r2SCAN gives Mg4W3TeO16 in P2 a shear modulus of 73 GPa and a Young's modulus of 188 GPa.
HSE06 predicts that Ag15GaSn7TcSe8S16 in P1 has a theoretical least direct gap of 1.00 eV.
r2SCAN gives Ti7WSnO in C222_1, No. 20 a formation energy of -0.7 eV per atom.
r2SCAN+rVV10 predicts that La5Ge2Te2 in Cmce, No. 64 has a density of 6.53 g/cm³, an energy above competing phases of 58 meV/atom, a cohesive energy of 5.11 eV/atom and a states at Fermi level of 0.82 per eV per atom.
r2SCAN predicts that a (310)-oriented surface of Pb2Lu2O7 in Fd-3m, No. 227 has a work function of 5.3 eV.
r2SCAN gives Hf3VC4 in C2/m, No. 12 a density of 11.36 g/cm³, an energy above competing phases of 108 meV/atom, a cohesive energy of 7.63 eV/atom and a states at Fermi level of 0.25 per eV per atom.
r2SCAN predicts that Mo3Ni11C2 in Cmmm, No. 65 has a formation energy of 0.2 eV per atom.
r2SCAN predicts that Co4Ni5Al in Cmmm has a volume of 11 Å³ per atom.
r2SCAN gives ScPd5Ga2 in I4/mmm a density of 9.88 g/cm³, an energy above competing phases of -9 meV/atom, a cohesive energy of 4.55 eV/atom and a states at Fermi level of 0.23 per eV per atom.
r2SCAN+U gives BaSrCoUO6 in P2_1, No. 4 a largest atomic moment of 2.60 μB, a magnetisation of 0.00 T and a lead of parallel spins over the best other order of -1 meV per magnetic atom.
r2SCAN predicts that Zr7VNi8As8 in Pm, No. 6 has a shear modulus of 72 GPa and a Young's modulus of 190 GPa.
r2SCAN gives a (111)-oriented surface of VOsB4 in Pmma, No. 51 a surface energy of 3.1 J/m².
r2SCAN gives Hf2ZrTa2Fe2Os5Ir3Al5 in C2, No. 5 a shear modulus of 139 GPa and a Young's modulus of 352 GPa.
r2SCAN predicts that Al4SnO8 in C2/m, No. 12 has a volume of 10 Å³ per atom.
PBEsol ΔSCF, scaled to measurement gives Ba2LuSi2O2S4F3 in P4/mmm, No. 123 an estimated energy of Ce³⁺'s lowest 4f-5d absorption of 2.70 eV.
r2SCAN gives BiAlO3 in Pcca, No. 54 (remark: with spin-orbit coupling) an energy above competing phases of 51 meV/atom.
r2SCAN gives RbAuO2 in Cmcm, No. 63 a theoretical least direct gap of 2.33 eV.
r2SCAN+rVV10 predicts that Cs4KBiTaO3 in Cmc2_1, No. 36 has a formation energy of -1.6 eV per atom.
r2SCAN predicts that RbYU2O8 in R-3m has a density of 7.62 g/cm³, an energy above competing phases of 9 meV/atom and a cohesive energy of 6.55 eV/atom.
r2SCAN+rVV10 gives CaMgSnTe3 in P3m1 a volume of 30 Å³ per atom.
r2SCAN gives Pt2GaGe in P21/m a net magnetic moment of 0.0 μB per atom.
r2SCAN predicts that Ba2AlTaO6 (barium aluminum tantalate) in Fm-3m, No. 225 has a formation energy of -3.3 eV per atom.
r2SCAN predicts that MgCdSn2As4 in I-4 has a bulk modulus of 54 GPa.
r2SCAN predicts that CaMgPd in P-62m, No. 189 (treated as non-magnetic) has a theoretical band gap of 0.0 eV.
r2SCAN gives ZnB6N6 in Cm, No. 8 a net magnetic moment of 0.0 μB per atom.
r2SCAN gives Ac2Pd5Au in P4/mmm, No. 123 a net magnetic moment of 0.0 μB per atom.
r2SCAN predicts that Sr6MgCu22 in Fm-3m, No. 225 has a density of 6.41 g/cm³, an energy above competing phases of 67 meV/atom, a cohesive energy of 3.38 eV/atom and a states at Fermi level of 0.37 per eV per atom.
HSE06 predicts that La2Ce2O7 (lanthanum cerate) in Fd-3m, No. 227 has a theoretical least direct gap of 4.02 eV.
r2SCAN+rVV10 predicts that a (0001)-oriented surface of TlDyTe2 in R-3m, No. 166 (remark: 4f levels left out) has an ionization potential of 3.9 eV.
r2SCAN+rVV10 predicts that KHf12B16Bi7 in P3m1 has a mean surface energy of the equilibrium shape of 0.59 J/m², a share of the equilibrium shape on its main form of face of 76 %, a flatness of the equilibrium shape of 6.56, an elongation of the equilibrium shape of 1, a sphericity of the equilibrium shape of 0.55 and a formation energy of a 5 nm particle of -0.642 eV per atom.
r2SCAN predicts that a neutral vacancy on the Ce sublattice (V_Ce) in CeTh3O8 in Pm-3m, No. 221 (in the cerium-rich limit) has a formation energy of 16.4 eV.
r2SCAN gives Ti5AlB8 in P63/mmc a density of 4.29 g/cm³, a cohesive energy of 6.48 eV/atom and a states at Fermi level of 0.226 per eV per atom.